DFT results

When CsCl-type TiRu is calculated with vdW-DF-cx, the E_f is -0.8 eV/atom. Measurements on it find a formation enthalpy of -154 kJ/mol (calorimetry). We ran PBEsol on TaPt2Cu (I4/mmm, #139) and found that its E_f is -0.6 eV/atom. When Y3PdAg2 (P4/mmm, #123) is calculated with LDA (remark: doubtful: it includes the strain energy of another functional's geometry), the E_f is -0.5 eV/atom. We ran PBEsol on TlNaAg2Se2 (P-3m1) and found that its E_f is -0.4 eV/atom.